Computed values

We ran HSE06+D3(BJ) on TaNbSe [No. 99] (P4mm chemical order, 54% hetero-pairs) and found that its calculated E_gap is 0.00 eV.

When Mg6CuGa2 [P-62m] is calculated with MS2 (remark: doubtful: it includes the strain energy of another functional's geometry), the ΔHf is -0.11 eV per atom.

When Tl4SnSe8 [R3m] (-1.5% uniaxial strain along [0001]) is calculated with DFT (r2SCAN), the mean atomic volume is 29.2 Å³ per atom.

We ran hybrid DFT (HSE06) on Mg8Pt4Pd2ZnIn [No. 10] and found that its ΔHf is -0.74 eV per atom.

When ScBiO3 [Cc] (+1.5% uniaxial strain along [001], other dimensions held) is calculated with B3PW91, the calculated E_gap is 4.27 eV.

When FeCuAl [No. 129] (↑↓↑↓ spin order) is calculated with DFT-PBEsol (remark: doubtful), the relative energy ΔE (FM start = 0) is 250.1 meV per Fe atom.

When Sn2GePb [No. 187] ((10-10) plane strained biaxially by +1.6%) is calculated with DFT (r2SCAN), the lattice constant c is 15.31 Å, the density is 6.280 g/cm^3, the nearest-neighbor distance averaged over all atoms is 2.736 Å, the min. Pb–1NN distance is 2.872 Å, the distance from Pb to its farthest first-shell neighbor is 3.020 Å and the ε⊥ (normal to the (10-10) plane) is -1.169 %.

We ran AM05 on KNaPH [No. 156] (uniaxial [11-20] strain of -1.5%) and found that its mean atomic volume is 22.9 Å³ per atom.

When Ni3Co2 [No. 15] is calculated with BEEF-vdW, the net spin moment is 1.05 Bohr magnetons per atom.

We ran vdW-DF-cx on ReWMo2Se8 [Imm2] and found that its D(E) averaged from about 0.4 eV below to about 0.4 eV above EF is 0.234 states/eV per atom.

We ran DFT (r2SCAN) on WCu4 [No. 166] (with the lattice vectors of WPd4) and found that its calculated E_gap is 0.00 eV.

We ran DFT-PBEsol on ScFe2AlO6 [No. 123] and found that its mean atomic volume is 9.9 Å³ per atom.

When Mn4Co3Ni [No. 38] (with the lattice vectors of Ti4Co3Ni) is calculated with DFT (r2SCAN), the net spin moment is 2.58 Bohr magnetons per atom.

When Pb2SnHgTe4 [No. 10] is calculated with MACE-MPA-0 (machine-learned potential), the ΔHf is -0.29 eV per atom.

When Pt2Zn4GaSi [No. 189] is calculated with DFT (r2SCAN), the ΔHf is -0.44 eV per atom.

When CsK3S2 [No. 72] is calculated with vdW-DF-C09, the electron effective mass m* is 0.34 m_e.

We ran HSE06+D3(BJ) on P [No. 205] and found that its calculated E_gap is 2.43 eV. Measurements on P (A17, Cmce) find a band gap of 0.3 eV.

When a two-dimensional (2D) nanosheet of WSeTe is calculated with HSE06@PBE, the calculated E_gap is 1.76 eV.

We ran OFR2 on YCo2P2 [No. 129] (remark: doubtful: it includes the strain energy of another functional's geometry) and found that its ΔHf is -1.04 eV per atom.

We ran DFT-PBEsol on Sn3N4 [No. 62] and found that its calculated E_gap is 0.35 eV. Experimentally, Sn3N4 (γ, spinel, Fd-3m) has a band gap of 1.55 eV.

We ran hybrid DFT (HSE06) on Ca4GeTeSe4 [No. 87] (remark: doubtful: it includes the strain energy of another functional's geometry) and found that its ΔHf is -1.70 eV per atom.

When alpha-BeCl2 is calculated with DFT (r2SCAN), the reciprocal of the direction-averaged inverse hole effective mass is 2.871 m_e.

We ran HSE12 on CdCN2 [No. 166] ([11-20]–[0001] shear strain: +3.6%) and found that its calculated E_gap is 3.96 eV.

When AgSbSe [No. 62] is calculated with PET-OMat-S (machine-learned potential), the GH is 9.98 GPa, the E_VRH is 27.41 GPa, the VRH Poisson's ratio is 0.373, the aggregate compressional wave velocity VP is 2.951 km/s, the polycrystalline transverse sound velocity is 1.328 km/s and the Debye temperature from elastic constants is 143.2 K.

When Mo2Co [No. 140] is calculated with DFT (r2SCAN), the bulk modulus B is 280 GPa.

We ran r²SCAN+rVV10 on SrBr2 [R-3m] and found that its reciprocal of the direction-averaged inverse hole effective mass is 0.960 m_e.

We ran DFT-PBEsol on Sn4C2AsSe [No. 187] and found that its mean atomic volume is 18.4 Å³ per atom.

We ran DFT (r2SCAN) on CaIrO3-type Al2O3 and found that its mean atomic volume is 8.1 Å³ per atom. Experiment gives Al2O3 (R-3c) a volume of 8.47 Å³/atom (diffraction).

When U3Si [I4/mmm] is calculated with DFT (r2SCAN), the density is 16.28 g/cm^3, the nearest-neighbor distance averaged over all atoms is 2.864 Å, the lattice parameter along the a axis is 5.970 Å, the lattice constant c is 8.497 Å and the shortest interatomic distance involving U is 2.780 Å. As measured, U3Si (D0c type, I4/mcm) has a density of 15.3 g/cm³.

When C4H6N4O3Se2 [No. 2] is calculated with HSE06+BSE, the Eb (lowest direct exciton) is 1.595 eV, the lowest bright exciton energy is 3.301 eV and the refractive index n at 589 nm with electron-hole interaction is 1.987.

When YTaO4 [No. 115] (P = 5 GPa) is calculated with DFT (r2SCAN) (remark: doubtful), the electron effective mass m* is 0.73 m_e.

We ran DFT (r2SCAN) on Cs3RbK2Sb2 [No. 156] and found that its calculated E_gap is 0.57 eV.